Computed values

## NaK$_{2}$Cl$_{3}$ in I4/mmm
GGA-PBE results
V/N: 29.3 Å^3/atom

## SnSb2Te4 in I-4m2
GGA-PBEsol results
lattice constant a: 6.115 Å
unit-cell edge length c: 12.19 Å
calculated density: 6.355 g/cc
average nearest-neighbor distance ⟨d$_{NN}$⟩: 3.040 Å
minimum first-shell distance around Te: 3.018 Å
longest Te–neighbour distance in the first coordination sphere: 3.078 Å
measured: SnSb2Te4 (trigonal, R-3m): density = 6.493 g/cm³ (calculated from lattice parameters)

## Al$_{2}$Ru in P$\bar{3}$m1
rVV10 results
remark: doubtful: differences from other cells or methods may come from unequal k-meshes, smearings or other settings
lowest zone-center optical phonon frequency (negative if imaginary): 165.2 cm-1

## Al3PAs2 in I-4m2
optB88-vdW results
computed lowest direct band-gap energy E$_{dir}$: 1.921 eV

## Si$_{9}$C in Cm
GFN1-xTB (tight binding) results
incompressibility: 99 GPa

## ordered Si$_{2.5}$Ge$_{0.5}$N$_{4}$ in Pm
GFN1-xTB (tight binding) results
reciprocal of the direction-averaged inverse hole effective mass: 1.837 m_0

## FeBN$_{2}$ in P$\bar{6}$m2
rVV10 results
density of states at the Fermi level: 0.411 states/eV per atom
average v$_{F}$: 3.273 10⁵ m/s

## SnCdO2 in Cm, on the lattice of SnZnO2
HSE06@PBE results
computed lowest direct band-gap energy E$_{dir}$: 2.367 eV

## GaIn$_{2}$ScO$_{6}$ in P$\bar{6}$m2
GGA-PBE results
lowest zone-center optical phonon frequency (negative if imaginary): 75.25 cm-1
mean high-frequency relative permittivity: 4.675
long-wavelength index of refraction (isotropic average): 2.162

## Pb$_{2}$MgS$_{2}$Se in Immm, (001) in-plane biaxial strain of -1.2%
LDA results
V/N: 22.7 Å^3/atom

## Sn$_{2}$In$_{2}$AuSb in R3m
r²SCAN results
formation energy from the elements: -0.02 eV atom⁻¹

## ordered ZnS$_{0.75}$Te$_{0.25}$ in Cm
LDA results
V/N: 21.1 Å^3/atom

## MoSb$_{2}$ in Pnnm, (001) biaxial strain, ε$_{∥}$ = +1.6%, ε$_{⊥}$ = 0
GGA-PBEsol results
remark: doubtful
longest Sb–neighbour distance in the first coordination sphere: 3.167 Å

## AuLa$_{2}$Ge$_{3}$Si$_{3}$ in Amm2, under 4 GPa pressure
GGA-PBEsol results
longest Si–neighbour distance in the first coordination sphere: 2.419 Å
volume change: -4.191 %

## HoMo3Ni9 in Imm2
GGA-PBE results
V/N: 13.0 Å^3/atom

## InGa2As2Sb in Imm2, +2% biaxial strain in the (001) plane
LDA results
elastic strain energy: 5.735 meV/atom
avg. in-plane stress (+ = tension): 1.744 GPa

## L12 Pt$_{3}$Fe in Pm$\bar{3}$m
GGA-PBE results
remark: not the ground state
magnetic moment: 1.08 μ_B/atom
measured: Fe0.25Pt0.75 (alloy, Fm-3m): saturation moment per atom = 0.94 μB (4.2 K, magnetization)

## ZrSiC$_{2}$ in P6$_{3}$mc, (10$\bar{1}$0) in-plane biaxial strain of -2%
GGA-PBEsol results
unit-cell edge length c: 10.61 Å
calculated density: 4.614 g/cc
average nearest-neighbor distance ⟨d$_{NN}$⟩: 1.931 Å
minimum first-shell distance around Si: 1.838 Å
longest Si–neighbour distance in the first coordination sphere: 2.025 Å
out-of-plane strain normal to (10$\bar{1}$0): 1.708 %

## In$_{2}$GeSiO$_{7}$ in Cm, [010] axis strained uniaxially by +2%
HSE06@PBE results
computed band-gap energy: 4.21 eV

## rhombohedral BiFeO3 in R3c
r²SCAN results
computed band-gap energy: 1.95 eV

## Al$_{5}$Mo in P6$_{3}$22
TPSS results
density of states within about 0.4 eV of the Fermi energy: 0.199 states/eV per atom

## Y$_{2}$SSe$_{2}$ in P$\bar{6}$m2, (0001) in-plane biaxial strain of -1%
PET-OMat-S (machine-learned potential) results
elastic strain energy: 3.001 meV/atom
avg. in-plane stress (+ = tension): -1.631 GPa

## GaNi$_{2}$La$_{2}$As in Imm2, (001) in-plane biaxial strain of +0.5%
SevenNet-0 (machine-learned potential) results
V/N: 21.3 Å^3/atom

## Sb$_{2}$Se$_{3}$ (antimony selenide) in Pnma, (100) in-plane biaxial strain of -1%
PBE+D3(BJ) results
remark: doubtful
CBM effective mass: 0.33 m_0
measured: unstrained Sb2Se3 (Pnma): electron mass = 2.2 m_e

## AlSiGeTaO$_{8}$ in I$\bar{4}$m2, (001) in-plane biaxial strain of -0.5%
LDA results
V/N: 9.8 Å^3/atom

## rock-salt hafnium carbide in Fm$\bar{3}$m, (001) in-plane biaxial strain of -1%
GGA-PBEsol results
density of states within about 0.2 eV of the Fermi energy: 0.146 states/eV per atom
elastic strain energy: 4.830 meV/atom
avg. in-plane stress (+ = tension): -6.481 GPa

## Cu$_{3}$Na$_{3}$P$_{2}$ in Pmmm
GGA-PBEsol results
calculated density: 3.060 g/cc
average nearest-neighbor distance ⟨d$_{NN}$⟩: 2.444 Å
lattice constant a: 4.494 Å
length of lattice vector b: 4.825 Å
unit-cell edge length c: 8.048 Å
average Cu-site bond length (first coordination sphere): 2.579 Å

## VCl2 in C2/m, +0.75% biaxial strain in the (001) plane
PBE+D3(BJ) results
lattice constant a: 5.873 Å
length of lattice vector b: 3.609 Å
unit-cell edge length c: 5.759 Å
calculated density: 3.317 g/cc
average nearest-neighbor distance ⟨d$_{NN}$⟩: 2.452 Å
minimum first-shell distance around V: 2.452 Å
measured: unstrained VCl2 (P-3m1): density = 3.09 g/cm³ (293 K)

## Zn$_{2}$HgCd$_{5}$Se$_{8}$ in P3m1
GGA-PBE results
lattice constant a: 4.302 Å
unit-cell edge length c: 28.33 Å
calculated density: 5.576 g/cc
average nearest-neighbor distance ⟨d$_{NN}$⟩: 2.618 Å
minimum first-shell distance around Cd: 2.662 Å
longest Cd–neighbour distance in the first coordination sphere: 2.687 Å

## Ge5SnN8 in Pm
GGA-PBE results
calculated density: 5.252 g/cc
average nearest-neighbor distance ⟨d$_{NN}$⟩: 1.867 Å
lattice constant a: 8.198 Å
length of lattice vector b: 3.170 Å
unit-cell edge length c: 8.284 Å
∠(a, c) of the conventional cell: 119.3 °

## Al$_{5}$Sn$_{2}$ in I4/mmm
GGA-PBE results
formation energy from the elements: 0.17 eV atom⁻¹

## SnGa$_{2}$Ti$_{2}$Ge in P4mm, (001) in-plane biaxial strain of -2.4%
MACE-MPA-0 (machine-learned potential) results
V/N: 17.4 Å^3/atom